How well do first-principles methods describe Na6Be8O11 (P-1)?

Volume. Calculations give 10.27 Å³/atom with r2SCAN and 10.4 Å³/atom with the RPA on the volume (on PBEsol's orbitals). Measurements give 10.64 Å³/atom (diffraction).